compound & space group & system & theory & remark & result & lab value \\
\hline
hafnium silicate & I4$_1$/amd, no. 141 & - & hybrid DFT (HSE06) & - & computed minimum vertical band gap 7.628 eV & - \\
La$_4$N$_2$S$_3$ & C2/c, no. 15 & -1.5% uniaxial strain parallel to [010] & PBEsol+D3(BJ) & - & computed minimum vertical band gap 1.786 eV & - \\
Mg$_4$O$_3$S & I$\bar{4}$2m, no. 121 & under an applied pressure of 12 GPa & GLLB-SC & - & computed minimum vertical band gap 7.217 eV & - \\
wurtzite magnesium telluride & - & - & DD-PBE0 & - & computed minimum vertical band gap 3.682 eV & band gap = 3.49 eV (β, wurtzite, direct) \\
trigonal O$_{2}$PbS$_{2}$SrZn$_{2}$ & P3m1, trigonal & - & DFT (LDA) & - & computed minimum vertical band gap 2.163 eV & - \\
CsRbAu2Te2Se4 & C2 & +0.5% uniaxial strain along [100] & DFT-PBEsol & doubtful: two programs disagree under PBEsol & computed minimum vertical band gap 0.872 eV & - \\
silica & C2, no. 5 & (010) in-plane biaxial strain of -1.6% & GW (G₀W₀@HSE06) & - & computed minimum vertical band gap 9.306 eV & unstrained SiO2 (P42/mnm): optical gap = 8.75 eV (single crystal, 290 K, optical absorption threshold) \\
BaHfTe$_3$ & R$\bar{3}$c, no. 167 & - & SOGGA11-X & - & computed minimum vertical band gap 1.816 eV & - \\
CdZnSnSe$_4$ & I$\bar{4}$, no. 82 & - & hybrid DFT (HSE06) & - & computed minimum vertical band gap 1.794 eV & - \\
MgZn$_3$S$_2$Te$_2$ & R3m, no. 160 & - & hybrid DFT (HSE06) & - & computed minimum vertical band gap 1.411 eV; harmonic mean of the directional hole effective masses 0.355 m₀ & - \\
calcium metatantalate & Imm2, no. 44 & - & DFT-PBEsol & - & computed minimum vertical band gap 2.676 eV & - \\
Na$_3$HF$_2$ & Immm, no. 71 & - & HLE16 & - & computed minimum vertical band gap 7.205 eV & - \\
Al$_4$PAs$_2$Sb & I$\bar{4}$, no. 82 & in the Ga$_4$PAs$_2$Sb lattice & optB88-vdW & - & computed minimum vertical band gap 1.179 eV & - \\
wurtzite aluminum phosphide & P6$_3$mc, no. 186 & under an applied pressure of 3 GPa & LDA (VWN) & - & computed minimum vertical band gap 2.372 eV & AlP (zincblende, F-43m) at ambient pressure: smallest direct gap = 3.62 eV (300 K, excitonic gap, photoluminescence) \\
tellurium disulfide & R$\bar{3}$m, no. 166 & - & HSE06+D3 & - & computed minimum vertical band gap 1.106 eV & - \\
CsLiCdSe$_2$ & I$\bar{4}$m2, no. 119 & in the CsLiCdS$_2$ lattice & hybrid DFT (HSE06) & - & computed minimum vertical band gap 2.889 eV & - \\
LaInSe$_2$ & Amm2, no. 38 & in the LaInTe$_2$ lattice & mBEEF & - & computed minimum vertical band gap 0.412 eV & - \\
ordered Al$_{0.5}$In$_{0.5}$N & P$\bar{4}$m2, no. 115 & +1% uniaxial strain parallel to [100] & hybrid DFT (HSE06) & - & computed minimum vertical band gap 2.213 eV & Al0.5In0.5N (alloy, wurtzite, P63mc): optical gap = 2.56 eV (film, sputtered on sapphire, degenerate n-type 10^20-10^21 cm-3, Burstein-Moss shifted) \\
SnZnS$_2$ & R3m, no. 160 & - & LDA (VWN) & - & computed minimum vertical band gap 1.054 eV & - \\
RbScO$_2$ & P6$_3$/mmc, no. 194 & +2% axial strain along [1$\bar{1}$00] at fixed cross-section & DFT-PBEsol & - & computed minimum vertical band gap 3.798 eV & - \\
AcRhH6 & R-3m & - & mTASK & - & computed minimum vertical band gap 4.201 eV & - \\
baddeleyite-type titanium dioxide & - & shear strain of +4.5% between the [100] and [010] directions & r²SCAN+D3(BJ) & - & computed minimum vertical band gap 2.743 eV & unstrained TiO2 (anatase, I41/amd): smallest direct gap = 3.5 eV \\
CsPbCO$_3$F & P$\bar{6}$m2, no. 187 & (0001) in-plane biaxial strain of +0.5% & SCAN & - & computed minimum vertical band gap 4.019 eV & - \\
La3YSc4S12 & Pm & - & DSH & - & computed minimum vertical band gap 3.377 eV & - \\